{"formula": "orthorhombic antimony selenoiodide", "sg": "Pnma, orthorhombic", "xc": "r²SCAN-L", "cell volume per atom [Å3/atom]": 34.0, "lab value": "volume = 31.15 Å³/atom (diffraction)"}
{"formula": "orthorhombic bismuth zinc oxyborate", "sg": "Pba2, orthorhombic", "case": "r2SCAN-optimized structure", "xc": "r²SCAN with spin-orbit coupling", "computed band gap [eV]": 2.67, "lab value": "Bi2ZnB2O7 (phase not stated): band gap = 3.03 eV"}
{"formula": "orthorhombic bismuth sulfide", "xc": "DFT (PBEsol)", "isotropic modulus of rigidity [GPa]": 20.9, "isotropic modulus of elasticity E [GPa]": 52.9, "Poisson coefficient ν in the isotropic approximation": 0.268, "elastic stiffness c11 [GPa]": 46.7, "elastic stiffness c12 [GPa]": 24.7, "elastic stiffness c13 [GPa]": 20.4, "lab value": "Young's modulus = 41.5 GPa"}
{"formula": "tetragonal SnVRh2", "sg": "I4/mmm, tetragonal", "xc": "HSE06 hybrid DFT", "spin moment per V atom [Bohr magnetons]": 2.03}
{"formula": "Cs3Sb2I9", "sg": "P-3m1", "xc": "DFT-LDA", "cell volume per atom [Å3/atom]": 41.6, "lab value": "volume = 45.73 Å³/atom (diffraction)"}
{"formula": "CdCl2-type cobalt chloride", "xc": "revPBE+D3", "remark": "D3 may have made this false; in its own antiferromagnetic order", "magnetization M [μB per atom]": 0.00}
{"formula": "rhombohedral OsCa3LiO6", "sg": "R-3c, rhombohedral", "xc": "AM05", "spin moment per Os atom [Bohr magnetons]": 1.15, "lab value": "ordered moment = 2.2 μB (for Os, neutron powder diffraction)"}
{"formula": "zinc-blende mercury selenide", "sg": "F-43m, cubic", "xc": "revTPSS", "remark": "without LO-TO splitting", "highest Γ-point phonon frequency [1/cm]": 111, "lab value": "highest zone-centre phonon = 132 cm⁻¹ (far-infrared reflectivity)"}